First-principles data

When cadmium selenite (CdSeO₃) in Pnma (strained +3.38% in shear between [010] and [100]) is calculated with LDA, the calculated lowest direct bandgap is 3.274 eV. We ran LDA on Ge1 Mg3 O4 in Cm ((010) plane strained biaxially by +1.5%) and found that its calculated lowest direct bandgap is 2.321 eV. We ran PBEsol+D3 on Janus SnSSe (uniaxial strain ε = +3.6% along [11-20]) and found that its calculated lowest direct bandgap is 0.518 eV. When Cr2 La1 O6 Y1 in R3 (at p = 2.5 GPa) is calculated with PBE0, the calculated lowest direct bandgap is 5.235 eV and the maximum site-projected spin moment is 2.824 Bohr magnetons. We ran GW (G₀W₀@PBE) on tantalum pentoxide (Ta₂O₅) in Cmmm and found that its calculated lowest direct bandgap is 4.057 eV. Experimentally, Ta2O5 (Amm2) has a band gap of 4.0 eV (powder, diffuse reflectance). When In2 O5 Zn2 in P6₃/mmc ((0001) plane strained biaxially by +2%) is calculated with PBE0@PBE, the calculated lowest direct bandgap is 3.191 eV. When GeTiO4 in Cmmm (on the lattice of GeSiO4) is calculated with r2SCAN0, the calculated lowest direct bandgap is 4.297 eV. When O6 Sn1 Ti2 in C2 is calculated with PBEsol, the calculated lowest direct bandgap is 3.656 eV. When Mo1 S4 Se4 W3 in Pmm2 (at p = 2 GPa) is calculated with HSE06@PBE, the calculated lowest direct bandgap is 1.377 eV. When lithium selenate (Li₂SeO₄) in Cmcm is calculated with HSE06@PBE, the calculated lowest direct bandgap is 5.776 eV. We ran r2SCAN on Al3 B1 N4 in P-43m ((001) plane strained biaxially by +1.2%) and found that its calculated lowest direct bandgap is 3.850 eV. When monoclinic strontium zinc tungstate (+2% biaxial strain in (001), no Poisson relaxation) is calculated with HSE06@PBE, the calculated lowest direct bandgap is 5.159 eV. When rock-salt silver chloride ((111) plane strained biaxially by +2.4%) is calculated with B3LYP, the calculated lowest direct bandgap is 4.801 eV. In the lab, unstrained AgCl (Fm-3m) shows a smallest direct gap of 5.15 eV. We ran GW (G₀W₀@PBE) on Be2YN2Cl in P-6m2 (+0.8% biaxial strain in the (0001) plane) and found that its calculated lowest direct bandgap is 3.255 eV. When Nb1 O5 Ta1 in C2/m is calculated with GLLB-SC, the calculated lowest direct bandgap is 4.045 eV. When HfO2 in Pca21 (-0.8% uniaxial strain along [010]) is calculated with PBEsol, the calculated lowest direct bandgap is 4.528 eV. As measured, unstrained HfO2 (phase not stated) has a smallest direct gap of 5.9 eV. We ran RPBE on Mo2 S5 Se3 W2 in P3m1 and found that its calculated lowest direct bandgap is 1.064 eV. We ran HSE06 on β-lead fluoride and found that its calculated lowest direct bandgap is 5.745 eV. Experiment gives it a band gap of 5.0 eV (CaF2 type, approximate). When silicon carbide (SiC) in P3m1 is calculated with HSE06, the calculated lowest direct bandgap is 3.334 eV. In experiments on SiC (3C, F-43m), the smallest direct gap is 6.0 eV (298 K). When As1 Ga1 In4 P4 in Cm ((001) plane strained biaxially by +1%) is calculated with HSE06@PBE (remark: doubtful: the k-mesh, or the interpolation on it, may be too coarse), the calculated lowest direct bandgap is 1.160 eV. When an isolated sheet of S1 Se1 Sn2 (in the unit cell of Ge₂SSe) is calculated with HSE06, the calculated lowest direct bandgap is 1.841 eV. When Mo1 S2 Se2 W1 in P-6m2 is calculated with HSE06, the calculated lowest direct bandgap is 1.610 eV. In the lab, Mo1 S2 Se2 W1 (alloy, P63/mmc) shows an optical gap of 1.74 eV (nanostructure, UV-Vis absorbance). We ran GW (G₀W₀@PBE) on CuPt-ordered GaAlAs₂ in R3m and found that its calculated lowest direct bandgap is 1.737 eV. We ran WC on an isolated sheet of germanium selenide (GeSe) and found that its calculated lowest direct bandgap is 0.868 eV.